Calculated properties

crystal, space group, case, experimental value, method, remark, result
Zn₂Pd₆B (111) surface, No. 225, 4.6 Å film, -, BEEF-vdW, doubtful: it includes the strain energy of another functional's geometry, E_surf 1.21 J/m²
O1-NiO₂, -, "Cu substitutional on Ni, 1 in 9", -, DD-r²SCANH, doubtful, computed max. energy gap near EF 0.742 eV
CsNaSe, P4/nmm, "neutral H interstitial, 24-atom cell", -, DFT (r2SCAN), -, computed max. energy gap near EF 1.238 eV; computed HOMO-LUMO energy gap ΔEHL 1.238 eV
Sn₃GaMg₄, No. 123, "neutral Sn vacancy defect (site 2 of 2), 32-atom cell, from the pure elements", -, hybrid DFT (HSE06), doubtful: it includes the strain energy of another functional's geometry, ΔEf 0.24 eV
TaMo7, R-3m, "V substituting for Mo (site 2 of 4), 1 in 28", -, DFT (r2SCAN), -, lattice parameter a 4.471 Å; lattice parameter c 21.89 Å; mean dopant–neighbour distance over the 8 closest atoms 2.726 Å; volume change per atom -0.528 %
GaFe₃Ta₂, No. 194, -, -, SevenNet-l3i5 (machine-learned potential), -, lowest ω_opt(Γ) (< 0 if imaginary) 42.79 cm^-1
AlGa₃Pt₄La₂, No. 115, "neutral Pt vacancy defect (site 2 of 3), 30-atom cell, from the pure elements", -, WC, doubtful: it includes the strain energy of another functional's geometry, ΔEf 1.59 eV
AgAlTe2, I-42d, "Fe substituting for Ag, 1 in 8", -, DFT (PBEsol), -, total magnetic moment per cell 3 μ_B; largest atomic spin magnetic moment 2.669 μ_B
B2 ZnSc (110) surface, No. 221, 7.0 Å film, -, DFT (r2SCAN), -, average nearest-neighbor distance 2.855 Å; slab thickness between the outermost nuclei 4.707 Å; smallest interatomic separation 2.827 Å
PbSn₃SSeTe₂, No. 107, -, -, hybrid DFT (HSE06), doubtful: it includes the strain energy of another functional's geometry, mixing energy relative to Pb₄SSeTe₂ and Sn₄SSeTe₂ in the P4mm structure 4.208 meV atom⁻¹
Cu₃Pd (101̄0) surface, No. 194, 9.0 Å film, -, DFT (PBEsol), -, density of states N(E) averaged over approximately EF ± 0.2 eV 0.297 states/eV per atom
BeNaSb (112̄0) surface, No. 194, 4.1 Å film, -, DFT (r2SCAN), -, ionization potential (IP) 4.51 eV
NiSe2, I41/amd, -, NiSe2 (Pa-3): volume 17.67 Å³/atom (diffraction), DFT (r2SCAN), -, V/N 20.1 Å3/atom
In₂S₃, No. 55, -, -, HSE06+D3(BJ), -, conduction-band effective mass 0.20 m₀
InGaSb2, R3m, "neutral Ga-on-In antisite (site 2 of 2), 32-atom cell", -, DFT (PBEsol), -, density of states N(E) averaged over approximately EF ± 0.4 eV 0.073 states/eV per atom
Bi₂LaSb₂ (001) surface, No. 63, 4.7 Å film, -, DFT (r2SCAN), -, workfunction 3.49 eV
Zn₄CuHf₅, No. 123, -, -, hybrid DFT (HSE06), -, computed band gap 0.00 eV
SnAg₂Ba₂ (010) surface, No. 15, 9.4 Å film, -, DFT (PBEsol), -, workfunction 2.83 eV
SrZn2F6, P-31m, -, -, BEEF-vdW, -, V/N 15.1 Å3/atom
InAgZr₆, No. 200, "Mg substitutional on In, 1 in 4", -, HISS, -, density of states N(E) averaged over approximately EF ± 0.4 eV 0.681 states/eV per atom
LiSr2Fe2N3, C2/c, "neutral N vacancy (3-fold site), 32-atom cell, from the pure elements", -, hybrid DFT (HSE06), doubtful: it includes the strain energy of another functional's geometry, ΔEf 2.81 eV
Ga₂PtY₂ (010) surface, No. 12, 8.5 Å film, -, r²SCAN+D3(BJ), "doubtful: the cells may differ in a second way, such as a distortion that only some of them made, so their differences needn't come from the stated change", E_surf 1.74 J/m²
Nb4Ru5Co, C2/m, "(110) surface, 11.9 Å film", -, DFT (PBEsol), -, workfunction 4.21 eV
GaZr₃HfSi, No. 5, -, -, PET-MAD-S 1.6 (machine-learned potential), -, V/N 19.9 Å3/atom
AlCuFeTi (110) surface, No. 216, 4.1 Å film, -, DFT (PBEsol), -, E_surf 2.04 J/m²
HfAu, No. 129, -, -, rMS-RPBEl, -, density of states N(E) averaged over approximately EF ± 0.2 eV 0.487 states/eV per atom; avg. Fermi velocity vF 5.063 10⁵ m/s
TaFeSr₂O₆, -, "film with its surfaces parallel to the (010) planes, about 11 Å thick, with S for the outermost O", -, hybrid DFT (HSE06), doubtful: the result may owe much to the strain of another method's geometry, computed band gap 0.82 eV
InHgCuTe₃ (010) surface, No. 8, 11.1 Å film, -, r²SCAN+D3(BJ)-ATM+SOC, doubtful: it includes the strain energy of another functional's geometry, E_surf 0.37 J/m²
RbAuSeS2, C2/c, "(100) surface, 9.1 Å film", -, hybrid DFT (HSE06), "doubtful: the cells may differ in a second way, such as a distortion that only some of them made, so their differences needn't come from the stated change", computed band gap 2.54 eV
RhRuCaAs₂ (100) surface, No. 119, 6.1 Å film, -, PET-OMAD-S (machine-learned potential), -, E_surf 1.35 J/m²
Fe4Rh5Cu, P4/mmm, -, -, PET-OMat-S (machine-learned potential), -, ΔEf -0.03 eV per atom
TiSiNbGe₃, No. 5, -, -, r²SCAN+SOC, -, computed band gap 0.00 eV